DFT results

compound & space group & case & measured & method & remark & result \\
\hline
MoW2N3 & P-62c & +2% biaxial strain in the (11-20) plane & - & DFT-PBEsol & - & theoretical energy band gap 0.00 eV \\
Mn2P & P-62m & - & volume 12.26 Å³/atom (diffraction) & DFT-PBE & - & volume per atom 11.6 A^3/atom \\
WMoAl10 & P312 & +1% uniaxial strain along [1-100], other dimensions held & - & PET-MAD-S 1.6 (machine-learned potential) & - & elastic strain energy 1.011 meV/atom; stress along the uniaxial loading direction (positive for tension) 2.127 GPa \\
Ga4InN5 & R-3m & +1% biaxial strain in the (0001) plane, other dimensions held & In0.20Ga0.80N (alloy, P63mc): band gap 2.4 eV (film, 298 K, n-type, corrected for Fermi energy using interpolated electron mass, resonant Raman scattering) & HSEsol & - & theoretical energy band gap 1.46 eV \\
γ-NaFeO2 & - & - & a = 5.631, c = 7.377 Å (γ, 1373 K, neutron powder diffraction); NaFeO2 (phase not stated): density 4.05 g/cm³ & DFT-PBEsol & - & a-axis length 5.557 angstrom; c-axis lattice parameter 7.079 angstrom; volumetric mass density 3.368 g/cm3; avg. NN distance rNN 1.954 angstrom \\
orthorhombic Fe1 Pd2 Pt1 & #47 & - & - & PET-OMat-S (machine-learned potential) & - & E_f -0.10 eV per atom \\
orthorhombic Co1 Rh3 & #65 & - & - & SevenNet-0 (machine-learned potential) & doubtful: it relaxed to a cell whose proportions differ from the given one's by over 8% & volume per atom 13.4 A^3/atom \\
monoclinic B8 Cr1 Mn1 & #12 & +1.2% strain applied along the [100] axis & - & DFT-PBE & - & a-axis length 7.263 angstrom; b-axis length 2.893 angstrom; c-axis lattice parameter 7.145 angstrom; volumetric mass density 4.323 g/cm3; avg. NN distance rNN 1.796 angstrom; shortest B–neighbor distance in the first coordination shell 1.723 angstrom \\
trigonal S4 Se4 Si1 Sn3 & #164 & - & - & r2SCAN+D3(BJ) & - & volumetric mass density 4.918 g/cm3; avg. NN distance rNN 2.574 angstrom; a-axis length 3.650 angstrom; c-axis lattice parameter 24.24 angstrom; mean distance between the silicon site and the 6 closest atoms 2.431 angstrom \\
ScNi4Ge2 & P42/mnm & - & - & DFT-PBE & - & maximum local spin moment 0.000 μB \\
trigonal As2 In3 Sb1 & #156 & - & - & DFT-PBE & - & E_f -0.18 eV per atom \\
Ti4CN3 & Pm-3m & at 7.5 GPa & - & PET-MAD-S 1.6 (machine-learned potential) & - & volume per atom 9.4 A^3/atom \\